Simulation summary

ordered In0.4Al0.6N (space group R-3m) | DFT-PBEsol | volume 10.0 Å³/atom
monoclinic HfO2 (space group P21/c) | GW (G0W0 from PBE) | theoretical band gap 5.67 eV [experiment: band gap 6.0 eV (monoclinic, approximate)]
PtCoRuSi6 (space group P-3m1), P-3m1 ordering, 33% unlike pairs | PET-OMat-S (machine-learned potential) | bulk modulus 157 GPa
Al (space group Fm-3m) | DFT-r2SCAN | volume 15.9 Å³/atom [experiment: volume 16.41 Å³/atom (diffraction)]
cubic perovskite SrNbO3 (space group Pm-3m), -1.5% uniaxial strain along [110] | DFT-r2SCAN (remark: doubtful) | density of states within about 0.2 eV of the Fermi level 0.242 states/eV per atom
MgLiSb (space group P4/nmm) | optB88-vdW | volume 22.1 Å³/atom
Ca2NF (space group P-3m1) | DFT-PBE (remark: doubtful) | hole mass (harmonic mean over directions) 1.299 m_e
MgNi2-type Co2Ti, +2% strain applied along the [0001] axis | MEAM (force field) | volume 12.2 Å³/atom [experiment: unstrained Co2Ti (Fd-3m): volume 12.55 Å³/atom (diffraction)]
NiIr2Fe (space group P4/mmm) | PET-OMat-S (machine-learned potential) (remark: not the ground state) | bulk modulus 235 GPa
MnS (space group R-3m) | SevenNet-0 (machine-learned potential) | volume 16.8 Å³/atom [experiment: MnS (F-43m): volume 21.95 Å³/atom (diffraction)]
Al2InBP4 (space group P3m1), -0.75% strain applied along the [0001] axis | DFT-PBEsol | lowest optical phonon at the zone centre (negative if imaginary) 47.78 cm⁻¹
WS2, freestanding sheet, under an in-plane biaxial strain of +1% | GFN1-xTB (tight binding) | energy relative to the unstrained cell 2.408 meV/atom | mean in-plane stress, positive in tension 1.266 N/m
Cs2AgBiI6 (space group P4/mmm) | DFT-r2SCAN | theoretical band gap 0.00 eV
In3PAs2 (space group P3m1) | GFN1-xTB (tight binding) | bulk modulus 57 GPa
MnHgS2 (space group Cm) | DFT-PBEsol | electron effective mass 0.15 m_e
Sr4As2O (space group I4/mmm) | DFT-r2SCAN | theoretical band gap 1.54 eV
Al3ScO6 (space group R3) | DFT-PBEsol | elastic constant C33 356.6 GPa | elastic constant C44 116.6 GPa | Poisson's ratio (Hill average) 0.268 | longitudinal speed of sound in a polycrystal 9.730 km/s | transverse speed of sound in a polycrystal 5.476 km/s | elastic Debye temperature 864.7 K
CoRhAs (space group Pnma) | WC | magnetic moment 0.13 μB/atom
NiAs-type CuSn (space group P63/mmc), [0001] axis strained by +1%, remaining dimensions unchanged | DFT-PBEsol | theoretical band gap 0.00 eV
B2Te5 (space group I4/m) | DFT-PBEsol (remark: without LO-TO splitting) | highest zone-center phonon 633 cm-1
Ga3PAs2 (space group Pmm2) | DFT (LDA) | electron effective mass 0.05 m_e
TiTaN2 (space group Imm2), biaxial ε∥ = +3%, (010) plane | DFT-PBE | volume 10.9 Å³/atom
Hg6CdCaS8 (space group P-42m), at 8 GPa | DFT-PBEsol | electron effective mass 0.07 m_e
AlGa3N3P (space group P3m1) | DFT-PBE | volume 13.5 Å³/atom